| formula | symmetry | expt. | theory | result |
|---|---|---|---|---|
| rhombohedral KCu<sub>3</sub>As<sub>2</sub> | R-3m | - | HSE06+D3 | density 5.68 g/cm3; formation energy with respect to competing phases 141 meV per atom |
| trigonal Ce<sub>2</sub>O<sub>2</sub>(CN<sub>2</sub>) | P-3m1 | - | the Hubbard-I limit (on PBEsol, with multiplets scaled to measurement) | valence state of the f-block ion (Hubbard-I limit) 3; Hubbard-I charge-transfer energy Δ<sub>CT</sub> (filled bands → f shell) 6.7 eV |
| tetragonal CaAu<sub>2</sub>InAl | P4/nmm | - | DFT (r2SCAN) | calculated electronic band gap 0.0 eV |
| orthorhombic CoPS | Pca2<sub>1</sub> | CoPS (pyrite-type derivative, tetragonal): band gap = 0.4 eV (298 K) | DD-RSH-CAM | calculated electronic band gap 2.2 eV |
| tetragonal Be<sub>3</sub>P<sub>2</sub> | P-4m2 | Be3P2 (cubic, anti-Mn2O3 type, Ia-3): density = 2.25 g/cm³ (298 K) | r2SCAN+rVV10 | density 2.27 g/cm3; formation energy with respect to competing phases 7 meV per atom; cohesive energy 4.07 eV/atom |
| tetragonal CaIr<sub>4</sub>Zn<sub>2</sub>As<sub>2</sub> | I4/mmm | - | DFT (r2SCAN) | compression modulus 151 GPa |
| tetragonal VOF<sub>2</sub> | P4/nmm | - | r2SCAN+U | cell volume per atom 14 Å³/atom |
| rhombohedral CsBiF<sub>6</sub> | R-3 | - | DFT-PBE | density 4.43 g/cm3; formation energy with respect to competing phases -225 meV per atom; cohesive energy 3.51 eV/atom |
| monoclinic RbBaUTe<sub>3</sub> | C2/m | - | DFT-PBE | enthalpy of formation -1.1 eV/atom |
| cubic CaI<sub>2</sub> | Fd-3m | CaI2 (P-3m1): band gap = 6.0 eV | hybrid DFT (HSE06) | calculated electronic band gap 4.6 eV |
| rhombohedral Rb<sub>3</sub>LaI<sub>2</sub>Br<sub>4</sub> | R-3m | - | HSEsol | calculated lowest direct bandgap 4.27 eV; density 3.87 g/cm3 |
| trigonal NaLuF<sub>4</sub> | P3 | - | r2SCAN0 | calculated electronic band gap 11.1 eV |